Simulation summary

* Mg3TaAu4 (P4/mmm): SCAN electronic DOS in a window of about ±0.2 eV centered on the Fermi energy 0.347 states/eV per atom
* Zr4RhPdP2 (Pm): PET-OMat-S (machine-learned potential) lowest q = 0 optical phonon frequency ν_opt (minus sign if imaginary) 97.63 1/cm
* Pb4Cu4TeSSe4 (P-1), -1.2% biaxial strain in the (100) plane: hybrid DFT (HSE06) calculated E_g 0.33 eV
* ZrAlGe (Cmcm): DFT (r2SCAN) ΔH_f -0.57 eV/atom
* Sr4Ti3O10 (I4/mmm), at 6 GPa: hybrid DFT (HSE06) calculated E_g 3.35 eV; vs measured: Sr4Ti3O10 (I4/mmm): band gap = 3.39 eV (film, 49.3 nm, in the basal plane, ellipsometry and reflectivity)
* Y4PdCu2Zn (R-3m): DFT (r2SCAN) elastic modulus C33 127.8 GPa, elastic modulus C44 36.94 GPa, Poisson's ratio ν_H in the Hill approximation 0.296, longitudinal wave velocity of the polycrystalline aggregate 4.456 km s⁻¹, transverse wave speed c_T in a polycrystalline solid 2.400 km s⁻¹, Θ_D (elastic) 287.3 K
* AuAgPd2In2 (P3m1), +1% biaxial strain in the (0001) plane: PET-OMat-S (machine-learned potential) atomic volume 18.2 Å^3/atom
* Al2Ti2O7 (C2/c), +2.25% uniaxial strain along [001]: HSE12 calculated minimum vertical band gap 6.078 eV
* CsMnF6 (R-3m): mTASK net magnetization 0.25 μB/atom
* Cs2Fe3SnF12 (R-3m): PBE+U net magnetization 0.67 μB/atom
* In2Ti2O7 (C2/m), +1% biaxial strain in the (001) plane: B1WC calculated E_g 4.58 eV
* Mo4Ge3Sn (Amm2), at 1 GPa: DFT-PBEsol atomic volume 19.6 Å^3/atom
* LaInMgTeSe2 (Pm): DFT-PBEsol (remark: doubtful) effective mass of electrons 0.81 m_e
* Rb2NaP (P63/mmc): DFT-PBEsol (remark: doubtful) hole effective mass m_h* harmonically averaged over directions 1.050 m_e
* In3Ga4AlP8 (Pm), +2.25% shear strain between [100] and [010]: DFT-PBEsol hole effective mass m_h* harmonically averaged over directions 0.203 m_e, strain energy E_s 1.006 meV per atom, τ 0.647 GPa
* wurtzite AlN (P63mc): PBEsol+D3(BJ) calculated minimum vertical band gap 4.205 eV; vs measured: band gap = 6.2 eV (wurtzite, 300 K, direct)
* Cu3Ag3Sn2In2 (Pm): DFT-PBEsol electronic DOS in a window of about ±0.2 eV centered on the Fermi energy 0.342 states/eV per atom
* TaSn2PtS8 (P2/m), +0.5% biaxial strain in the (001) plane: r²SCAN+rVV10 lattice parameter a 6.232 Å, lattice parameter b 3.604 Å, c lattice constant 11.55 Å, volumetric mass density 5.571 g/cm³, average nearest-neighbor distance 2.498 Å, shortest Sn nearest-neighbour distance 2.551 Å
* CrAs2Se6 (R3): r²SCAN+rVV10 (remark: doubtful: the average over energy may be far from the value at the Fermi level itself, and can even change the other way) spin polarization around the Fermi energy 69.74 %
* TaMoPt8 (Cmmm): optB88-vdW (remark: doubtful: the average over energy may be far from the value at the Fermi level itself, and can even change the other way) electronic DOS in a window of about ±0.2 eV centered on the Fermi energy 1.129 states/eV per atom
* Mg2Hg5STe6 (Cm): DFT (r2SCAN) (remark: doubtful: the gap is so narrow that the bands may be inverted) effective mass of electrons 0.04 m_e
* Ba2Ni3Sb2O2 (I4/mmm): PET-OMat-S (machine-learned potential) (remark: doubtful: it relaxed to a cell whose proportions differ from the given one's by over 8%; without LO-TO splitting) maximum zone-center phonon frequency (no LO-TO splitting) 368 1/cm
* In5AlP6 (Pm), +2.25% biaxial strain in the (010) plane: MACE-MPA-0 (machine-learned potential) strain energy E_s 10.58 meV per atom, mean in-plane stress σ_∥ (positive = tensile) 2.890 GPa
* Cs2TiF2Cl4 (C2/m): DFT (r2SCAN) (remark: doubtful) hole effective mass m_h* harmonically averaged over directions 1.835 m_e